* Cd2AsPSe6 [R3, #146], ultrathin sheet, N = 2 layers: MACE-MPA-0+D3(BJ) (machine-learned potential) cleavage energy E_cl 0.35 J/m^2
* MnCo2 [P-3m1, #164]: LDA total DOS at the Fermi energy 1.528 states/eV per atom, Fermi-surface average of v_F 2.952 10⁵ m/s
* Hf2TiCN2 [P3m1, #156], silicon substituting for carbon (SiC), 1 of 4 replaced: r²SCAN substitution energy 3.99 eV
* (110)-oriented Au3Cu surface [P4/mmm, #123], film thickness 4.1 Å: GGA-PBEsol workfunction 5.33 eV
* (11-20)-oriented TlIn2P3 surface [P3m1, #156], film thickness 4.2 Å: r²SCAN electron affinity (EA) 3.63 eV
* (10-10)-oriented B4 magnesium monoxide surface, film thickness 11.4 Å: GGA-PBEsol ⟨d_NN⟩ 1.935 Å, extent of the slab's atomic coordinates along the surface normal 9.387 Å, shortest interatomic distance d_min 1.886 Å
* GaBSb2 [P-4m2], neutral B interstitial, 32-atom cell: TPSS net μ_spin per cell 1 μB, maximum local spin moment 0.131 μB
* GeSi3 [R3m]: HSE06@PBE theoretical E_g (direct) 1.658 eV
* zinc-blende BP [F-43m], (110) surface, 11.3 Å film: HSE06@PBE electron affinity (EA) 4.92 eV
* ordered AlAs0.5P0.5 [P3m1, #156], neutral arsenic vacancy (VAs) (site 2 of 3), simulation box of 48 atoms: LDA average nearest-neighbor outward relaxation at the defect site -0.232 Å, greatest distance moved by any host atom 0.363 Å
* (100)-oriented KLaTiO4 surface [P4/nmm, #129], film thickness 7.6 Å: GGA-PBEsol ionisation energy 4.62 eV
* CuZnSTe [R3m], (11-20) surface, 5.7 Å film: MACE-MPA-0 (machine-learned potential) γ_surf 0.35 J/m^2
* ordered Zr0.75Hf0.25O2 [Amm2, #38], neutral oxygen vacancy (VO) (site 3 of 6), pure-element reservoirs, 24-atom supercell: GGA-PBEsol E_f 6.00 eV
* (110)-oriented MgAg2Al surface [Fm-3m, #225], film thickness 4.6 Å: GGA-PBE γ_surf 0.73 J/m^2
* ordered PbTe0.25Se0.75 [Pm-3m, #221]: HSE theoretical widest gap in the density of states around E_F 0.554 eV, theoretical energy gap between occupied and unoccupied states 0.554 eV
* Sr3CuFe2O6 [P4/mmm, #123], neutral oxygen vacancy (VO) (next to 2 Fe), pure-element reservoirs, 48-atom supercell: r²SCAN (remark: doubtful: it includes the strain energy of another functional's geometry) E_f 4.87 eV
* ordered Al0.5Ga0.5As [Cm, #8]: GGA-PBEsol unit-cell edge length a 6.941 Å, cell parameter along the b axis 4.008 Å, c lattice constant 6.941 Å, volumetric mass density 4.498 g/cm3, ⟨d_NN⟩ 2.453 Å, avg. distance from Al to its 4 NNs 2.453 Å
* In [Cmce], (001) surface, 12.6 Å film: LDA theoretical band gap 0.00 eV [lab value: bulk In (phase not stated): band gap = 0 eV (a metal, no gap)]
* Ta2NbN3 [P-62c]: PET-MAD-S 1.6 (machine-learned potential) C44 181.0 GPa, Poisson's ratio (Hill) 0.241, polycrystalline longitudinal sound velocity 6.442 km/s, shear sound speed (polycrystalline) 3.762 km/s, Debye temperature Θ_D from the average sound velocity 550.5 K
* L12-ordered Fe3Pt, manganese substituting for iron (MnFe), dopant: Mn, 16.7%: GGA-PBEsol average bond length at the dopant site (12 nearest neighbors) 2.613 Å, atomic volume change ΔΩ/Ω_0 2.053 %
* alpha-Pb3SO6: rev-vdW-DF2 unit-cell edge length a 7.174 Å, cell parameter along the b axis 5.812 Å, c lattice constant 8.139 Å, volumetric mass density 7.530 g/cm3, ⟨d_NN⟩ 1.879 Å, angle between the a and c axes of the conventional cell 103.0 degrees [lab value: a = 7.168, b = 5.771, c = 8.036 Å (diffraction, on the paper's own axes), density = 7.59 g/cm³ (β, monoclinic)]
* (010)-oriented TiNbSi4 surface [Amm2, #38], film thickness 3.6 Å: GGA-PBE ⟨d_NN⟩ 2.467 Å, extent of the slab's atomic coordinates along the surface normal 3.334 Å, shortest interatomic distance d_min 2.363 Å
* SnPb2CGe2 [I-4m2]: GGA-PBEsol unit-cell edge length a 4.152 Å, c lattice constant 18.08 Å, volumetric mass density 7.357 g/cm3, ⟨d_NN⟩ 2.507 Å, shortest interatomic distance d_min 2.401 Å
* (0001)-oriented 4H-metallic silver surface [P6_3/mmc, #194], film thickness 7.0 Å: PBE+D3(BJ) (remark: doubtful) electronic DOS in a window of about ±0.2 eV centered on the Fermi energy 0.304 states/eV per atom
* MgInAlO4 [R3m], neutral In vacancy, 28-atom cell: GGA-PBE net μ_spin per cell 3 μB, maximum local spin moment 0.508 μB
* LuTlPI [R3m, #160], ultrathin sheet, N = 2 layers: GGA-PBEsol (remark: doubtful) electron affinity (EA) 4.04 eV
* silicon(IV) oxide [P1, #1], silver substituting for silicon (AgSi) (site 4 of 4), 1 of 8 replaced: HSE06@PBE theoretical widest gap in the density of states around E_F 4.296 eV, theoretical energy gap between occupied and unoccupied states 1.897 eV, net μ_spin per cell 1 μB, maximum local spin moment 0.219 μB [lab value: undoped SiO2 (phase not stated): band gap = 9.0 eV (300 K)]
* (110)-oriented bcc elemental iron surface [Im-3m, #229], film thickness 13.8 Å: r²SCAN electronic DOS in a window of about ±0.2 eV centered on the Fermi energy 0.891 states/eV per atom, degree of spin polarisation around E_F -69.65 %, maximum local spin moment 2.946 μB
* Janus SnSSe [P3m1, #156]: PET-OMAD-S+D3(BJ) (machine-learned potential) heat of formation -0.47 eV per atom
* hexagonal dilithium peroxide: HSE06@PBE theoretical band gap 4.22 eV [lab value: optical gap = 3.0 eV (powder, 295 K, UV/Vis diffuse reflectance)]
* Zr2CN [P4/mmm], Cl substituting for C, 1 in 8: GGA-PBEsol substitution energy 1.29 eV
* beta-Ge3N4 [P63/m], neutral N vacancy (site 2 of 2), 28-atom cell: PBE+D3(BJ) (remark: doubtful) net μ_spin per cell 0.384 μB, maximum local spin moment 0.062 μB